Formula, Symmetry, Case, expt., Functional, Remark, Result
ZnRh2Mo, I4/mmm, -, -, PBEsol, -, density of states N(E) averaged over approximately EF ± 0.2 eV 0.684 states/eV per atom; Fermi-surface average of vF 3.263 10⁵ m/s; polycrystalline shear modulus in the Voigt-Reuss-Hill approximation 85.43 GPa; E_VRH 230.3 GPa; elastic stiffness c11 303.7 GPa; elastic stiffness c12 231.1 GPa
TiP-type zirconium monoarsenide, -, under 2.5 GPa pressure, -, r2SCAN, -, density of states N(E) averaged over approximately EF ± 0.2 eV 0.312 states/eV per atom
GaCu3Hf2, R-3m, -, -, PBEsol, -, density of states N(E) averaged over approximately EF ± 0.2 eV 0.983 states/eV per atom; spin polarization near EF 38.92 %; polycrystalline shear modulus in the Voigt-Reuss-Hill approximation 68.06 GPa; E_VRH 176.8 GPa; elastic stiffness c11 241.2 GPa; elastic stiffness c12 97.98 GPa
Sc2Ni2Ge, Immm, "+3% biaxial strain in the (010) plane, other dimensions held", -, HSE06, -, density of states N(E) averaged over approximately EF ± 0.2 eV 0.447 states/eV per atom; elastic strain energy 23.60 meV per atom; half-trace of the in-plane stress tensor (compression negative) 7.543 GPa
Co3Si, P63/mmc, under uniaxial strain of +2.4% in the [0001] direction, -, LDA, -, "density of states N(E) averaged over approximately EF ± 0.2 eV 1.117 states/eV per atom; elastic strain energy 8.026 meV per atom; σ (uniaxial, tension positive) 10.23 GPa"
Hf2GeN, P63/mmc, +1.2% biaxial strain in the (0001) plane, -, r2SCAN-L, -, density of states N(E) averaged over approximately EF ± 0.2 eV 0.383 states/eV per atom; half-trace of the in-plane stress tensor (compression negative) 2.320 GPa
LuSi (lutetium monosilicide), Cmcm, -, -, r2SCAN, -, density of states N(E) averaged over approximately EF ± 0.2 eV 0.416 states/eV per atom; Fermi-surface average of vF 5.411 10⁵ m/s
MoHf2SiC4, P3m1, under uniaxial strain of +2.25% in the [1-100] direction, -, AM05, -, "density of states N(E) averaged over approximately EF ± 0.2 eV 0.291 states/eV per atom; σ (uniaxial, tension positive) 4.142 GPa"
Ag2Au2ZrScMg2, P-4m2, -, -, rSCAN, -, density of states N(E) averaged over approximately EF ± 0.2 eV 0.561 states/eV per atom
LaCr2Si2C, P4/mmm, +1% uniaxial strain along [001], -, rMS-RPBEl, -, "density of states N(E) averaged over approximately EF ± 0.2 eV 0.562 states/eV per atom; elastic strain energy 1.214 meV per atom; σ (uniaxial, tension positive) 2.611 GPa"
CoSn2 (cobalt distannide), Fm-3m, "+1% biaxial strain in (001), no Poisson relaxation", -, WC, -, density of states N(E) averaged over approximately EF ± 0.2 eV 0.589 states/eV per atom; Fermi-surface average of vF 5.540 10⁵ m/s; elastic strain energy 2.949 meV per atom; half-trace of the in-plane stress tensor (compression negative) 2.347 GPa
rock-salt tantalum carbide, Fm-3m, under uniaxial strain of +3% in the [111] direction, -, PBEsol, -, "density of states N(E) averaged over approximately EF ± 0.2 eV 0.315 states/eV per atom; Fermi-surface average of vF 9.401 10⁵ m/s; σ (uniaxial, tension positive) 13.28 GPa"
LaAgAs, P63/mmc, -, -, optB88-vdW, -, density of states N(E) averaged over approximately EF ± 0.2 eV 0.817 states/eV per atom
Heusler SnCo2Ti, Fm-3m, -, "ordered moment 1.03 μB (for Co, Moment per Co)", MS2, -, density of states N(E) averaged over approximately EF ± 0.2 eV 0.227 states/eV per atom; Fermi-surface average of vF 4.451 10⁵ m/s; spin polarization near EF 99.71 %; maximum atom-resolved spin moment 1.168 Bohr magnetons
AgNiY2, Amm2, -, -, HSE06, -, density of states N(E) averaged over approximately EF ± 0.2 eV 0.519 states/eV per atom; Fermi-surface average of vF 5.009 10⁵ m/s
MoTa2, Cmcm, -, -, LDA, -, density of states N(E) averaged over approximately EF ± 0.2 eV 0.830 states/eV per atom
FeCuZn6, P4/mmm, -, -, PBEsol, not the ground state, density of states N(E) averaged over approximately EF ± 0.2 eV 0.472 states/eV per atom; spin polarization near EF -41.14 %; polycrystalline shear modulus in the Voigt-Reuss-Hill approximation 44.34 GPa; E_VRH 118.7 GPa; elastic stiffness c11 149.1 GPa; elastic stiffness c12 103.3 GPa
Au2Al, C2/m, -, -, HISS, doubtful: it relaxed to a cell whose proportions differ from the given one's by over 8%, density of states N(E) averaged over approximately EF ± 0.2 eV 0.194 states/eV per atom
PdTiHf, P4/nmm, in the unit cell of HfTiCu, -, HISS+SOC, -, density of states N(E) averaged over approximately EF ± 0.2 eV 0.523 states/eV per atom
RuGe, R-3m, -, -, WC, -, density of states N(E) averaged over approximately EF ± 0.2 eV 1.252 states/eV per atom; Fermi-surface average of vF 2.793 10⁵ m/s
NiRuHf2, P4/mmm, in the unit cell of Hf2RuRh, -, MS-PBEl, -, density of states N(E) averaged over approximately EF ± 0.2 eV 0.716 states/eV per atom; Fermi-surface average of vF 3.920 10⁵ m/s
InAu, P-1, -, -, r2SCAN, -, density of states N(E) averaged over approximately EF ± 0.2 eV 0.280 states/eV per atom; Fermi-surface average of vF 11.76 10⁵ m/s
Ga2NP, P3m1, -, -, HSE06, "doubtful: the average over energy may be far from the value at the Fermi level itself, and can even change the other way", density of states N(E) averaged over approximately EF ± 0.2 eV 0.042 states/eV per atom
InY2, P63/mmc, under uniaxial strain of -1.2% in the [1-100] direction, -, PBEsol, -, "density of states N(E) averaged over approximately EF ± 0.2 eV 1.397 states/eV per atom; elastic strain energy 0.666 meV per atom; σ (uniaxial, tension positive) -0.704 GPa"
rock-salt titanium nitride, -, applied [001]–[110] shear of +1.2%, unstrained TiN (Fm-3m): plasma energy 7 eV, rSCAN, -, density of states N(E) averaged over approximately EF ± 0.2 eV 0.405 states/eV per atom; Fermi-surface average of vF 7.303 10⁵ m/s; directionally averaged bare plasma frequency 7.872 eV; mean ρ0 × λ over crystal directions 6.003 10⁻¹⁶ Ω m²; elastic strain energy 0.748 meV per atom; shear stress τ 2.100 GPa
Nb4Mo, I4/m, +0.5% biaxial strain in the (001) plane, -, HSE06, -, density of states N(E) averaged over approximately EF ± 0.2 eV 0.923 states/eV per atom
MgSc2Ag, Fm-3m, -, -, PBEsol, -, density of states N(E) averaged over approximately EF ± 0.2 eV 1.089 states/eV per atom; Fermi-surface average of vF 2.634 10⁵ m/s; directionally averaged bare plasma frequency 3.912 eV; mean ρ0 × λ over crystal directions 11.29 10⁻¹⁶ Ω m²
η-Sn4Au, Ccce, under uniaxial strain of -0.8% in the [100] direction, -, r2SCAN, -, "density of states N(E) averaged over approximately EF ± 0.2 eV 0.399 states/eV per atom; elastic strain energy 0.306 meV per atom; σ (uniaxial, tension positive) -0.607 GPa"
SnGe, P-6m2, -3% uniaxial strain along [0001], -, WC, -, density of states N(E) averaged over approximately EF ± 0.2 eV 0.058 states/eV per atom
VTaCN, P-3m1, -, -, r2SCAN, -, density of states N(E) averaged over approximately EF ± 0.2 eV 0.653 states/eV per atom
AlSnSe, P4/nmm, -, -, optPBE-vdW, -, density of states N(E) averaged over approximately EF ± 0.2 eV 0.384 states/eV per atom
rock-salt ZrC, Fm-3m, -, -, r2SCAN-L, -, density of states N(E) averaged over approximately EF ± 0.2 eV 0.143 states/eV per atom